Computed values

At the MACE-MPA-0 (machine-learned potential) level, cubic NiRhTi6 (space group Pm-3) shows a bulk modulus of 133 GPa.
At the r2SCAN meta-GGA level, tetragonal ZrMg3 (space group P4/mmm) shows a bulk modulus of 54 GPa.
At the r2SCAN+rVV10 level, trigonal GaSnAgF6 (space group P3) shows a bulk modulus of 40 GPa.
According to MACE-MPA-0 (machine-learned potential), monoclinic Ga3InP3Sb (space group Pm) has a bulk modulus of 62 GPa.
According to DFT (PBEsol), tetragonal CuRuLaB2 (space group I-4m2) has a bulk modulus of 133 GPa.
According to DFT (PBEsol), orthorhombic InAlN2 (space group Pmc21) has a bulk modulus of 166 GPa.
At the PET-OMAD-S (machine-learned potential) level, cubic TlIrRuHf (space group F-43m) shows a bulk modulus of 203 GPa.
At the MACE-MPA-0 (machine-learned potential) level, Sr2PtAl (space group R3m) shows a bulk modulus of 24 GPa.
At the BEEF-vdW level, tetragonal CaKRbH4 (space group I4mm) shows a bulk modulus of 18 GPa.
At the PET-OMat-S (machine-learned potential) level, orthorhombic HfSr2Se4 (space group Pbam) shows a bulk modulus of 43 GPa.
According to r2SCAN meta-GGA, Au2SnBi2 (space group P21/m) has a bulk modulus of 47 GPa.
At the PET-OMat-S (machine-learned potential) level, rhombohedral SrNaSeCl (space group R3m) shows a bulk modulus of 20 GPa.
At the MACE-MPA-0 (machine-learned potential) level, rhombohedral Zn4HgS2Se3 (space group R3m) shows a bulk modulus of 57 GPa.
According to DFT (PBEsol), monoclinic AlScO3 (space group P21/m) has a bulk modulus of 154 GPa. Measurements on AlScO3 (Pnma) find a bulk modulus of 218 GPa (isothermal equation of state from diffraction to 5.2 GPa).
At the MACE-MPA-0 (machine-learned potential) level, CaSb2HfO6 (space group R3) shows a bulk modulus of 48 GPa.
At the PET-OMAD-S (machine-learned potential) level, hexagonal W3VCN3 (space group P-6m2) shows a bulk modulus of 357 GPa.
According to HSE12s, monoclinic Nb2SnSrO8 (space group C2/m) has a bulk modulus of 55 GPa.
According to HSE06 hybrid DFT, cubic Pt2YMg (space group Fm-3m) has a bulk modulus of 114 GPa.
At the SevenNet-l3i5 (machine-learned potential) level, trigonal Au2Cu2Mo (space group P-3m1) shows a bulk modulus of 170 GPa.
According to PET-MAD-S 1.6 (machine-learned potential), Zn2Sn2P3As (space group C2) has a bulk modulus of 64 GPa.
According to DFT (PBEsol), La3Tl2Ga (space group P-3m1) has a bulk modulus of 55 GPa.
According to MACE-MPA-0 (machine-learned potential), tetragonal CdZnGeSiAs4 (space group I-4) has a bulk modulus of 58 GPa.
According to DFT (PBEsol), trigonal Sc2LaNSe2 (space group P-3m1) has a bulk modulus of 106 GPa.
At the HSE06 hybrid DFT level, hexagonal TiYB4 (space group P6/mmm) shows a bulk modulus of 214 GPa.
According to DFT (PBEsol), Al5Zn (space group P-6m2) has a bulk modulus of 79 GPa.
At the PET-MAD-S 1.6 (machine-learned potential) level, triclinic Mo8NbTa (space group P-1) shows a bulk modulus of 177 GPa.
At the r2SCAN meta-GGA level, NiB (space group Cmcm) shows a bulk modulus of 276 GPa.
At the PET-OMat-S (machine-learned potential) level, monoclinic Au2CaSiSTe3 (space group Cm) shows a bulk modulus of 36 GPa.
According to r2SCAN meta-GGA, triclinic PtSrSe6 (space group P-1) has a bulk modulus of 20 GPa.
According to SevenNet-0 (machine-learned potential), NiBiTe (space group Pmn21) has a bulk modulus of 71 GPa.
At the MACE-MPA-0 (machine-learned potential) level, cubic Cu5Nb (space group F-43m) shows a bulk modulus of 146 GPa.
According to DFT (PBEsol), hexagonal LiZrSi (space group P-6m2) has a bulk modulus of 105 GPa.